Simulation summary

| formula | symmetry | case | method | result | expt. |
|---|---|---|---|---|---|
| ZnCN2 | R-3m, rhombohedral | - | r²SCAN | lattice constant a 3.240 Å; lattice constant c 14.03 Å | - |
| Al3InN3P | P3m1, trigonal | As_P center, sublattice concentration 1/4 | r²SCAN | lattice constant a 3.380 Å; lattice constant c 11.30 Å; mean distance from the doped site to its 4 nearest neighbours 2.336 Å; change in volume per atom 0.619 % | - |
| copper indium gallium oxide (Cu2InGaO4) | P-3m1, trigonal | Si_Ga center, sublattice concentration 1/4 | r²SCAN | lattice constant a 3.128 Å; lattice constant c 11.61 Å; mean distance from the doped site to its 6 nearest neighbours 1.863 Å; change in volume per atom -0.365 % | - |
| WCrCN | P3m1, trigonal | - | GGA-PBEsol | lattice constant a 2.801 Å; lattice constant c 5.385 Å; density 11.89 g/cm³; mean distance to the nearest neighbour 2.080 Å; shortest distance between two atoms 2.051 Å | - |
| rhodium gallium germanide (Rh2Ga2Ge) | P-3m1, trigonal | - | r²SCAN | lattice constant a 4.138 Å; lattice constant c 5.222 Å | - |
| intermetallic RuCoCu2Al4 | P4mm, tetragonal | Zn_Al center (next to 6 Al, 4 Co and 4 Cu), sublattice concentration 1/16 | r²SCAN | lattice constant a 2.959 Å; lattice constant c 11.57 Å; mean distance from the doped site to its 14 nearest neighbours 2.693 Å; change in volume per atom -0.054 % | - |
| Mg2Pd5P2 | P4/mmm | Au substituting for Pd (14-fold site), 1 in 20 | r²SCAN | lattice constant a 4.048 Å; lattice constant c 8.447 Å; mean distance from the doped site to its 14 nearest neighbours 2.915 Å; change in volume per atom 0.515 % | - |
| LaGaOSe2 | Pca21 | - | r²SCAN | lattice constant a 5.999 Å; lattice constant b 12.30 Å; lattice constant c 5.977 Å | - |
| In3Ga3S2Te4 | Cm | Pb substituting for Ga (site 2 of 3), 1 in 9 | r2SCAN+D3(BJ) | lattice constant a 18.61 Å; lattice constant b 4.097 Å; lattice constant c 10.37 Å; mean distance from the doped site to its 4 nearest neighbours 2.849 Å; change in volume per atom 1.724 % | - |
| intermetallic Sr2Pb | Pnma, orthorhombic | - | GGA-PBEsol | lattice constant a 8.230 Å; lattice constant b 5.431 Å; lattice constant c 10.09 Å; density 5.635 g/cm³; mean distance to the nearest neighbour 3.375 Å; shortest distance between two atoms 3.321 Å | a = 8.445, b = 5.391, c = 10.139 Å (diffraction, on the paper's own axes) |
| Hf6CoP2 | P31m | - | r²SCAN | lattice constant a 7.304 Å; lattice constant c 3.473 Å | - |
| intermetallic TaW2Mo5 | P42/mmc, tetragonal | - | r²SCAN | lattice constant a 6.341 Å; lattice constant c 6.341 Å; density 13.39 g/cm³; mean distance to the nearest neighbour 2.737 Å; mean distance from W to its 8 nearest neighbours 2.737 Å | - |
| PtV2S6 | - | W substituting for V in a sheet, 1 in 6 | r²SCAN | lattice constant a 3.115 Å; lattice constant b 17.82 Å; height between the outermost atoms 3.530 Å; mean distance from the doped site to its 7 nearest neighbours 2.436 Å; change in area per atom 0.814 % | - |
| hafnium titanium silicide (Hf2TiSi2) | P4/mbm, tetragonal | - | r²SCAN | lattice constant a 6.800 Å; lattice constant c 3.700 Å | - |
| intermetallic Ti4RuNi3 | P4/mmm, tetragonal | Pt_Ni center (site 2 of 3), sublattice concentration 1/12 | r²SCAN | lattice constant a 4.274 Å; lattice constant c 6.029 Å; mean distance from the doped site to its 8 nearest neighbours 2.699 Å; change in volume per atom 0.964 % | - |
| SrYAgSe3 | C2/m | - | HSE | lattice constant a 18.12 Å; lattice constant b 4.127 Å; lattice constant c 8.661 Å | - |
| barium tin titanium oxide (BaSnTi2O6) | P4mm, tetragonal | Cl_O center (site 4 of 4), sublattice concentration 1/24 | GGA-PBEsol | lattice constant a 3.885 Å; lattice constant c 8.698 Å; mean distance from the doped site to its nearest neighbour 2.325 Å; change in volume per atom 3.144 % | - |
| V3AsN | Cmcm, orthorhombic | - | r²SCAN | lattice constant a 3.150 Å; lattice constant b 9.996 Å; lattice constant c 7.526 Å; density 6.777 g/cm³; mean distance to the nearest neighbour 2.091 Å; shortest distance between two atoms 1.922 Å | - |
| titanium sulfide (TiS3) | P21/m, monoclinic | Zn_Ti center, sublattice concentration 1/8 | r2SCAN+D3(BJ) | lattice constant a 5.025 Å; lattice constant b 3.406 Å; lattice constant c 8.896 Å; mean distance from the doped site to its 8 nearest neighbours 2.711 Å; change in volume per atom 2.329 % | - |
| intermetallic La2RhIn8 | P4/mmm, tetragonal | Ag_In center (site 2 of 3), dopant: Ag, 6.25% | GGA-PBEsol | lattice constant a 4.666 Å; lattice constant c 12.20 Å; mean distance from the doped site to its 12 nearest neighbours 3.252 Å; change in volume per atom -1.055 % | - |
| intermetallic Mg4IrPtSn2 | P-6m2, hexagonal | Ni_Ir center, sublattice concentration 1/4 | r²SCAN | lattice constant a 4.559 Å; lattice constant c 8.535 Å; mean distance from the doped site to its 11 nearest neighbours 2.865 Å; change in volume per atom -0.650 % | - |
| GaCr2C MAX phase | - | Li_Ga center, sublattice concentration 1/8 | GGA-PBEsol | lattice constant a 2.821 Å; lattice constant c 12.46 Å; mean distance from the doped site to its 12 nearest neighbours 2.746 Å; change in volume per atom -0.146 % | - |
| manganese tungsten nitride (MnWN2) | P63/mmc, hexagonal | Sb_W center, sublattice concentration 1/8 | GGA-PBEsol | lattice constant a 2.849 Å; lattice constant c 10.65 Å; mean distance from the doped site to its 6 nearest neighbours 2.318 Å; change in volume per atom 2.097 % | - |
| MgCdSeTe | I212121 | - | r²SCAN | lattice constant a 6.274 Å; lattice constant b 6.279 Å; lattice constant c 12.53 Å | - |